Simulation summary

CaPbF$_{6}$ in R$\bar{3}$, #148 by PBEsol (remark: without LO-TO splitting) -> highest zone-center phonon frequency 506 cm⁻¹
Ga4AlPAs4 in R3m by PBEsol (remark: without LO-TO splitting) -> highest zone-center phonon frequency 429 cm⁻¹
ScZrRuPt in F$\bar{4}$3m, #216 by HSE06 (remark: without LO-TO splitting) -> highest zone-center phonon frequency 249 cm⁻¹
gamma-InSe in R3m, #160, at a pressure of 1.5 GPa by r2SCAN+D3(BJ) (remark: without LO-TO splitting) -> highest zone-center phonon frequency 236 cm⁻¹ [experiment: InSe (γ (3R), R3m) at ambient pressure: highest zone-centre phonon 225 cm⁻¹ (single crystal, A1 nonpolar mode, Raman scattering)]
TiNiSi$_{4}$ in R$\bar{3}$m, #166 by r2SCAN (remark: without LO-TO splitting) -> highest zone-center phonon frequency 426 cm⁻¹
Mg2RuGa3 in R-3m, -3% biaxial strain in the (0001) plane, other dimensions held by r2SCAN (remark: without LO-TO splitting) -> highest zone-center phonon frequency 351 cm⁻¹
YScCu2Ge2 in P3m1, on the lattice of YScAu2Ge2 by PBEsol (remark: without LO-TO splitting) -> highest zone-center phonon frequency 224 cm⁻¹
L12 FePd$_{3}$, at a pressure of 2.5 GPa by r2SCAN (remark: without LO-TO splitting) -> highest zone-center phonon frequency 225 cm⁻¹
KAuSe$_{2}$ in P4/mbm, #127 by HISS (remark: without LO-TO splitting) -> highest zone-center phonon frequency 244 cm⁻¹ [experiment: highest zone-centre phonon 231 cm⁻¹ (far-infrared absorption)]
CsRb$_{2}$At$_{3}$ in P$\bar{3}$m1, #164, ε$_{biax}$ = +0.5% in the (0001) plane by PBEsol (remark: without LO-TO splitting) -> highest zone-center phonon frequency 80 cm⁻¹
Ga$_{5}$P$_{2}$As$_{3}$ in I$\bar{4}$m2, #119 by PBEsol (remark: without LO-TO splitting) -> highest zone-center phonon frequency 356 cm⁻¹
Na$_{2}$SrPbBr$_{6}$ in R3, #146 by HSE06 (remark: without LO-TO splitting) -> highest zone-center phonon frequency 147 cm⁻¹